Computed values

| crystal | symmetry | case | experimental value | method | remark | result |
|---|---|---|---|---|---|---|
| SnGe9 | Imm2, no. 44 | - | Ge0.9Sn0.1 (alloy, Fd-3m): smallest direct gap = 0.53 eV (film, 59 nm, 82 K, photovoltage spectroscopy) | HSE12 | doubtful | calculated band-gap energy 0.61 eV |
| NbW3CN3 | P3m1, no. 156 | - | - | LDA | - | electronic DOS in a window of about ±0.2 eV centered on the Fermi energy 0.374 states/eV per atom |
| Cd2Zn2S3Se | Amm2, no. 38 | - | - | mBEEF | - | electron effective mass m* 0.18 m_e |
| Ac2NOBr | I-4m2, no. 119 | - | - | r2SCAN+D3(BJ)-ATM | - | ε∞ (isotropic average) 4.787; mean long-wavelength refractive index 2.188 |
| germanium diphosphide | Pa-3, no. 205 | - | - | r2SCAN | - | mean atomic volume 17.7 Å³/atom |
| AuInSn2 | P4/mmm, no. 123 | - | - | MS2 | - | mean atomic volume 23.3 Å³/atom |
| MgHgZn2Te4 | R3m, no. 160 | - | - | PET-OMat-S (machine-learned potential) | - | bulk elastic modulus 37 GPa |
| InBiO4 | Cmcm, no. 63 | - | - | r2SCAN | - | a-axis length 5.894 Å; b 9.216 Å; c-axis lattice parameter 6.734 Å; crystal density 7.042 g cm⁻³; average nearest-neighbor distance ⟨dNN⟩ 2.022 Å; avg. distance from In to its 6 NNs 2.171 Å |
| MgPbPAs | I212121, no. 24 | - | - | LDA | - | mean atomic volume 26.5 Å³/atom |
| In3GaN4 | P-43m, no. 215 | - | - | PBEsol | - | mean atomic volume 14.4 Å³/atom |
| Nb4VGe | Amm2 | - | - | PET-MAD-S 1.6 (machine-learned potential) | - | mean atomic volume 16.8 Å³/atom |
| MgAg2Te2 | P-3m1, no. 164 | - | - | PBEsol | - | calculated band-gap energy 0.51 eV |
| Fe5Al3 | Im-3m, no. 229 | - | - | LDA | - | formation enthalpy -0.36 eV/atom |
| SnSi3 | P-4m2, no. 115 | under 0.5 GPa pressure | - | r2SCAN | - | volumetric strain -0.633 % |
| fluorite thorium dioxide | - | -2.25% uniaxial strain parallel to [111] | - | MS0 | - | total energy per atom referenced to zero strain 5.037 meV atom⁻¹; longitudinal stress in uniaxial tension (+) or compression (−) -4.830 GPa |
| L12 FePd3 | Pm-3m | at 10 GPa | - | PBEsol | without LO-TO splitting | maximum zone-center phonon frequency (no LO-TO splitting) 250 cm-1 |
| ZrGaAl2 | I4/mmm | - | - | vdW-DF3-opt1 | without LO-TO splitting | maximum zone-center phonon frequency (no LO-TO splitting) 297 cm-1 |
| Cs2GeCl4Br2 | I4/mmm, no. 139 | - | - | HSE06+BSE | - | binding energy of the lowest Q = 0 exciton 1.517 eV; photon energy of the first optically allowed exciton resonance 2.246 eV |
| Cu2Fe2Te3S | C2, no. 5 | - | - | PBEsol | not the ground state | mean Fe-site bond distance (CN = 4) 2.416 Å |
| CaPtP | I41md, no. 109 | - | - | HSE06 | - | lowest zone-center optical phonon frequency (negative if imaginary) 90.74 cm-1 |
| LiFeCl4 | I-4, no. 82 | - | - | PBEsol+SOC | - | net magnetization 0.83 Bohr magnetons per atom |
| MgPtPdSn | F-43m | - | - | LDA | - | electronic DOS in a window of about ±0.2 eV centered on the Fermi energy 0.352 states/eV per atom; average electron speed at the Fermi level 9.435 10⁵ m/s |
| LaIr2Al2B | P4/mmm | - | - | HSE06 | - | electronic DOS in a window of about ±0.2 eV centered on the Fermi energy 0.391 states/eV per atom |
| ZrWCoSi2 | I-4m2 | -1.5% biaxial strain in the (110) plane | - | PBEsol | - | mean atomic volume 14.7 Å³/atom |
| lead(II) oxide | Pnma, no. 62 | under 2 GPa pressure | PbO (P4/nmm) at ambient pressure: volume = 19.65 Å³/atom (30 K, diffraction) | rVV10 | - | mean atomic volume 18.5 Å³/atom |
| Hf2MoNi | P4/mmm | on the lattice of Hf2MoPd | - | HSE06 | - | electronic DOS in a window of about ±0.2 eV centered on the Fermi energy 0.608 states/eV per atom; average electron speed at the Fermi level 4.841 10⁵ m/s |
| TiWSe2Te2 | P3m1 | - | - | LDA | - | calculated band-gap energy 0.00 eV |
| Sr5Se4Te | Immm, no. 71 | lattice parameters set to Ba5Se4Te values | - | PBEsol | - | static dielectric constant 19.6 |
| Ru2RhNiAl4 | Pmm2, no. 25 | -2% uniaxial strain parallel to [100] | - | PBEsol | - | mean atomic volume 12.7 Å³/atom |
| ZrIrCu | Cmcm, no. 63 | under 20 GPa pressure | - | SevenNet-0 (machine-learned potential) | - | lowest zone-center optical phonon frequency (negative if imaginary) 69.70 cm-1 |
| NiO | P42/mmc | - | NiO (R-3m): highest zone-centre phonon = 398.6 cm⁻¹ (295 K, infrared reflectivity) | PBEsol | without LO-TO splitting | maximum zone-center phonon frequency (no LO-TO splitting) 671 cm-1 |
| Sn2PtS6 | P-3m1 | on the lattice of Sn2PtSe6 | - | rVV10 | - | lowest zone-center optical phonon frequency (negative if imaginary) 14.97 cm-1 |